DFT results

TaWMo2S8 in P3m1 by r2SCAN+D3(BJ) -> formation energy -1.09 eV per atom
Cs₂CdZnF₆ in No. 225 by PET-MAD-S 1.6 (machine-learned potential) -> lowest optical phonon at the zone centre (negative if imaginary) 84.63 cm⁻¹
MoWPt₄ in No. 12, (100) in-plane biaxial strain of -1.6% by DFT-r2SCAN -> longest distance from Pt to its first shell of neighbours 2.815 Å, strain normal to the (100) plane 1.088 %
C₇H₇IO₄ in No. 2 by SevenNet-0+D3(BJ) (machine-learned potential) (remark: doubtful: it relaxed to a cell whose proportions differ from the given one's by over 8%) -> lowest optical phonon at the zone centre (negative if imaginary) 21.23 cm⁻¹
Nb₂AlN in No. 194 by DFT-r2SCAN -> density 6.754 g/cm³, mean distance to the nearest neighbour 2.356 Å, lattice constant a 2.986 Å, lattice constant c 14.45 Å, mean distance from the Nb site to its 3 nearest neighbours 2.196 Å
Hf₃MnPd₁₂ in No. 123, +4.5% shear, axes [001] and [110] by DFT-PBEsol -> net magnetic moment 0.27 μB per atom
LuGaO₃ in No. 221 by MACE-MPA-0 (machine-learned potential) -> bulk modulus 196 GPa
HfZrSnS₃Se₃ in No. 8 by r2SCAN+D3(BJ) (remark: doubtful) -> extinction coefficient at 589 nm 0.982
zinc germanium diphosphide (ZnGeP₂) in No. 25 by DFT-PBEsol -> median energy of the optical transitions 3.865 eV, energy relative to the I-42d order 25.07 meV/atom
Ga₄B₃N₆As in No. 160 by PET-OMat-S (machine-learned potential) -> volume 10.4 Å³ per atom
GaBN₂ in No. 160 by DFT-PBEsol (remark: without LO-TO splitting) -> highest zone-center phonon frequency 1168 cm⁻¹
CdBiSeS in No. 160 by PET-OMat-S (machine-learned potential) -> shear modulus (Hill average) 10.00 GPa, Young's modulus (Hill average) 28.13 GPa, elastic constant C11 64.73 GPa, elastic constant C12 44.16 GPa, elastic constant C13 45.97 GPa, elastic constant C33 54.00 GPa
Zr₂CoAu₃ in No. 99 by MACE-MPA-0 (machine-learned potential) -> volume 18.0 Å³ per atom
Ta2Si3 in C2/m by DFT-r2SCAN -> volume 15.0 Å³ per atom
palladium diphosphide (PdP₂) in No. 205 by rSCAN -> volume 15.7 Å³ per atom
Mn4FeCo3 in Pmmm by SevenNet-l3i5 (machine-learned potential) (remark: without LO-TO splitting) -> highest zone-center phonon frequency 266 cm⁻¹
alpha-NbO2 in I41/a, +2.4% shear strain between [001] and [110] by DFT-r2SCAN -> lowest optical phonon at the zone centre (negative if imaginary) 72.12 cm⁻¹
CCl3F3Sn in C2/m by r2SCAN+D3(BJ) -> formation energy -1.38 eV per atom
Zn₅Ir₆Al in No. 71 by DFT-HSE06 -> volume 13.5 Å³ per atom
RuIrO₄ in No. 65 by OFR2 -> density of states within about 0.2 eV of the Fermi level 0.451 states/eV per atom
B2 NiMn in No. 221 by DFT-PBEsol -> formation energy 0.03 eV per atom
GeI₃F in No. 62, pressure: 4.5 GPa by r2SCAN+rVV10 -> mean electron effective mass 0.58 electron masses
NbCo3Ge2 in P4/mmm by MS2 -> density of states within about 0.2 eV of the Fermi level 0.624 states/eV per atom, spin polarisation near the Fermi level 11.71 %, largest spin moment on one atom 0.793 μB
Fe₃Co₅Pd₂ in No. 156 by DFT-r2SCAN -> volume 12.2 Å³ per atom
B1 indium mononitride by DFT-r2SCAN -> volume 12.6 Å³ per atom [experiment: InN (P63mc): volume 15.39 Å³/atom (diffraction)]
Co2Ag3Ru3 in Amm2 by HSE03 -> net magnetic moment 1.15 μB per atom
Ag8Ga in I4/mmm by r2SCAN+rVV10 -> volume 16.8 Å³ per atom
SrAgAs in No. 187 by PET-OMAD-S (machine-learned potential) -> bulk modulus 53 GPa
UPtSb in No. 194 by DFT-r2SCAN (remark: doubtful: this method may have relaxed the cell to another structure than the given one; without LO-TO splitting) -> highest zone-center phonon frequency 137 cm⁻¹
CeCo₃B₂ in No. 191, ε_biax = +3% in the (0001) plane, all other strains zero by PET-OMat-S (machine-learned potential) -> energy relative to the unstrained cell 25.41 meV/atom, mean in-plane stress, positive in tension 11.50 GPa
cadmium tin diarsenide (CdSnAs₂) in No. 40, (001) in-plane biaxial strain of -1.5% by DFT-HSE06 (remark: doubtful) -> calculated band gap 0.28 eV [experiment: unstrained CdSnAs2 (I-42d): band gap 0.26 eV]
AgCNSe in No. 58, (010) in-plane biaxial strain of -1.2% by DFT-r2SCAN -> calculated band gap 2.34 eV